Computed values

Compound; Symmetry; Case; expt.; Functional; Result
boron nitride (BN); Fmm2; external pressure of 1 GPa; BN (cubic, F-43m) at ambient pressure: density = 3.48 g/cm³ (theoretical full density); r²SCAN+rVV10; "lattice parameter a 2.502 Å; unit-cell parameter b 6.391 Å; unit-cell edge length c 4.325 Å; mass density 2.383 g cm⁻³; average nearest-neighbor distance 1.443 Å; shortest bond length from N to its first coordination sphere 1.443 Å"
B2GaP3; P3m1; external pressure of 16 GPa; -; DFT-r2SCAN; "lattice parameter a 3.283 Å; unit-cell edge length c 8.293 Å; mass density 3.953 g cm⁻³; average nearest-neighbor distance 1.965 Å; shortest bond length from P to its first coordination sphere 1.905 Å; maximum distance from P to its first-shell neighbors 1.986 Å"
ClHIn; I4/mmm; external pressure of 4 GPa; -; DFT-HSE06; "lattice parameter a 4.014 Å; mass density 4.107 g cm⁻³; maximum distance from Cl to its first-shell neighbors 3.001 Å"
Pb3STe2; I4/mmm; -; -; DFT-HSE06; "lattice parameter a 4.505 Å; unit-cell edge length c 18.97 Å; mass density 7.841 g cm⁻³; average nearest-neighbor distance 3.071 Å; mean separation ⟨d⟩ between tellurium and its 6 closest neighbors 3.220 Å"
RuPd2NiGe2; P-4m2; +0.5% uniaxial strain along [001]; -; DFT-r2SCAN; "lattice parameter a 3.669 Å; unit-cell edge length c 6.422 Å; mass density 9.947 g cm⁻³; average nearest-neighbor distance 2.431 Å; shortest bond length from Ru to its first coordination sphere 2.422 Å; maximum distance from Ru to its first-shell neighbors 2.594 Å"
ClLi4N; R-3m; (0001) biaxial strain, ε = -0.5%; unstrained ClLi4N (R-3m): a = 3.661, c = 19.743 Å (powder X-ray diffraction); DFT-PBEsol; "lattice parameter a 3.594 Å; unit-cell edge length c 19.67 Å; mass density 1.749 g cm⁻³; average nearest-neighbor distance 2.063 Å; shortest bond length from N to its first coordination sphere 1.904 Å; maximum distance from N to its first-shell neighbors 2.088 Å"
AlB2N3; P3m1; external pressure of 5 GPa; -; DFT-r2SCAN; "lattice parameter a 2.736 Å; unit-cell edge length c 6.732 Å; mass density 3.448 g cm⁻³; average nearest-neighbor distance 1.586 Å; shortest bond length from B to its first coordination sphere 1.516 Å; maximum distance from B to its first-shell neighbors 1.666 Å"
Ni2PtSi4; R-3m; external pressure of 6 GPa; -; DFT-r2SCAN; "lattice parameter a 3.629 Å; unit-cell edge length c 24.21 Å; mass density 7.665 g cm⁻³; average nearest-neighbor distance 2.314 Å; shortest bond length from Pt to its first coordination sphere 2.493 Å; maximum distance from Pt to its first-shell neighbors 2.530 Å"
Hg2PCl2; C2/m; -; b = 7.977 Å (single crystal, single-crystal diffraction, on the paper's own axes); DFT-r2SCAN; "lattice parameter a 8.753 Å; unit-cell parameter b 8.021 Å; unit-cell edge length c 7.698 Å; mass density 6.944 g cm⁻³; average nearest-neighbor distance 2.460 Å; cell angle beta (conventional cell) 117.1 degrees"
Cs2GeP2; Ibam; -; -; DFT-r2SCAN; "lattice parameter a 7.538 Å; unit-cell parameter b 14.37 Å; unit-cell edge length c 6.402 Å; mass density 3.835 g cm⁻³; average nearest-neighbor distance 2.846 Å"
ordered Mg0.5Zn0.5Se; P-4m2; -; -; DFT-r2SCAN; "lattice parameter a 4.094 Å; unit-cell edge length c 5.827 Å; mass density 4.209 g cm⁻³; average nearest-neighbor distance 2.493 Å; smallest separation between any zinc atom and another atom 2.472 Å"
In2AlN3; P3m1; -; -; DFT-r2SCAN; "lattice parameter a 3.381 Å; unit-cell edge length c 8.388 Å; mass density 5.973 g cm⁻³; average nearest-neighbor distance 2.017 Å; shortest bond length from In to its first coordination sphere 2.120 Å; maximum distance from In to its first-shell neighbors 2.189 Å"
Na2P2Th; P-3m1; uniaxial strain ε = +1.5% along [0001]; -; DFT-r2SCAN; "lattice parameter a 4.373 Å; unit-cell edge length c 7.488 Å; mass density 4.551 g cm⁻³; average nearest-neighbor distance 2.860 Å; shortest bond length from P to its first coordination sphere 2.837 Å; maximum distance from P to its first-shell neighbors 3.130 Å"
Ni6InSb; P-6m2; -; -; DFT-r2SCAN; "lattice parameter a 5.246 Å; unit-cell edge length c 4.205 Å; mass density 9.753 g cm⁻³; average nearest-neighbor distance 2.538 Å"
MgNiCuZn; F-43m; at 7.5 GPa; -; DFT-r2SCAN; "lattice parameter a 5.808 Å; mass density 7.184 g cm⁻³; average nearest-neighbor distance 2.515 Å; shortest bond length from Zn to its first coordination sphere 2.515 Å; maximum distance from Zn to its first-shell neighbors 2.515 Å; ΔV/V -5.555 %"
Ag2CdSiS4; I-42m; -; -; DFT-HSE06; "lattice parameter a 5.559 Å; unit-cell edge length c 11.65 Å; mass density 4.468 g cm⁻³; average nearest-neighbor distance 2.298 Å; mean separation ⟨d⟩ between silver and its 4 closest neighbors 2.563 Å"
TaAl2; P6222; at 10 GPa; -; DFT-r2SCAN; "lattice parameter a 4.873 Å; unit-cell edge length c 6.816 Å; mass density 8.350 g cm⁻³; average nearest-neighbor distance 2.664 Å; average nearest-neighbor distance at the 10-coordinate Al site 2.759 Å"
BaO3Os; Pm-3m; -; a = 4.026 Å (polycrystal); DFT-r2SCAN; "lattice parameter a 4.014 Å; mass density 9.643 g cm⁻³; average nearest-neighbor distance 2.173 Å; shortest bond length from O to its first coordination sphere 2.007 Å; maximum distance from O to its first-shell neighbors 2.007 Å"
zinc-blende cadmium(II) telluride; -; uniaxial strain ε = -0.5% along [111]; "unstrained CdTe (F-43m): a = 6.482 Å; unstrained CdTe (sphalerite, F-43m): density = 5.8569 g/cm³ (298 K, X-ray density)"; DFT-r2SCAN; "lattice parameter a 6.554 Å; mass density 5.664 g cm⁻³; average nearest-neighbor distance 2.835 Å; shortest bond length from Cd to its first coordination sphere 2.835 Å; maximum distance from Cd to its first-shell neighbors 2.839 Å; average lateral strain 0.144 %"
AgHg2InTe4; I-42m; -; -; DFT-r2SCAN; "lattice parameter a 6.545 Å; unit-cell edge length c 12.99 Å; mass density 6.769 g cm⁻³; average nearest-neighbor distance 2.809 Å"
Ba3OS2; P-3m1; +1.6% uniaxial strain along [1-100]; -; DFT-HSE06; "lattice parameter a 4.345 Å; unit-cell edge length c 10.63 Å; mass density 4.758 g cm⁻³; average nearest-neighbor distance 3.000 Å; shortest bond length from S to its first coordination sphere 3.143 Å; maximum distance from S to its first-shell neighbors 3.157 Å"
MoIr3Al2; P4/mmm; -; -; DFT-r2SCAN; "lattice parameter a 2.883 Å; unit-cell edge length c 9.998 Å; mass density 14.52 g cm⁻³; average nearest-neighbor distance 2.602 Å; mean separation ⟨d⟩ between iridium and its 13 closest neighbors 2.750 Å"
wolframite-type indium orthovanadate; -; (001) biaxial strain, ε = +1.5%; unstrained InVO4 (phase not stated): density = 4.61 g/cm³ (crystalline phase); DFT-r2SCAN; "lattice parameter a 4.809 Å; unit-cell parameter b 5.715 Å; unit-cell edge length c 4.880 Å; mass density 5.693 g cm⁻³; average nearest-neighbor distance 1.835 Å; shortest bond length from In to its first coordination sphere 2.091 Å"
orthorhombic NiGe; Pnma; -3% uniaxial strain along [010]; NiGe (Pnma): a = 5.381, b = 3.428, c = 5.811 Å (on the paper's own axes); DFT-r2SCAN; "lattice parameter a 5.378 Å; unit-cell parameter b 3.361 Å; unit-cell edge length c 5.852 Å; mass density 8.247 g cm⁻³; average nearest-neighbor distance 2.326 Å; shortest bond length from Ni to its first coordination sphere 2.326 Å"